First-principles data

r2SCAN gives Al2Ga2NAs3 (Pmm2) an energy of formation of -0.45 eV per atom.
EAM (force field) gives TaAgCu4 (F-43m) a bulk modulus of 127 GPa.
WC predicts that Hf4GeC3 (Pm-3m) has a theoretical band gap of 0.00 eV.
In experiments on MgMoN2 (P63/mmc), the volume is 9.68 Å³/atom (298 K, diffraction). TM predicts that hexagonal MgMoN2 (P6_3/mmc) has a volume of 9.6 Å³ per atom.